First-principles data

Within rVV10, C5H4Cl2OS2 in C2/c (on the lattice of C5H4Br2OS2) is found to have a calculated smallest direct gap of 2.860 eV.
Cr4Al in I4/m was studied in PET-OMat-S (machine-learned potential), where its Voigt–Reuss–Hill shear modulus equals 102.7 GPa, its Young's modulus E in the Hill approximation equals 261.0 GPa, its elastic constant C11 equals 320.2 GPa, its elastic constant C12 equals 118.3 GPa, its elastic constant C13 equals 124.8 GPa and its elastic constant C33 equals 334.2 GPa.
Mg3SnSi2O8 in C2/m (+1% biaxial strain in the (100) plane) was studied in PBEsol+D3, where its calculated band gap E_g equals 2.29 eV.
Within PBEsol+DMFT, Fe5Ge2 in Ibam is found to have a largest local d moment surviving at long times in the paramagnet of 2.070 μB and a largest equal-time local magnetic moment of any d shell of 2.451 μB.
Measurements on GeSe (Pnma) find a volume of 22.91 Å³/atom (diffraction). rock-salt GeSe in Fm-3m was studied in r2SCAN meta-GGA, where its atomic volume equals 22.1 Å³/atom.
TaTiV2Pd12 in I4/mmm was studied in r2SCAN meta-GGA, where its N(E) within ~0.4 eV of E_F equals 0.435 states/eV per atom and its highest spin moment of any atom equals 1.879 μB.
Within BEEF-vdW, TiPt9Cu2 in I4/mmm (I4/mmm order with 56% unlike pairs) is found to have a calculated band gap E_g of 0.00 eV.
Within r²SCAN+D3(BJ), dry ice (CO2) (at 2 GPa) is found to have a lowest q = 0 optical phonon frequency ν_opt (minus sign if imaginary) of 96.76 cm^-1.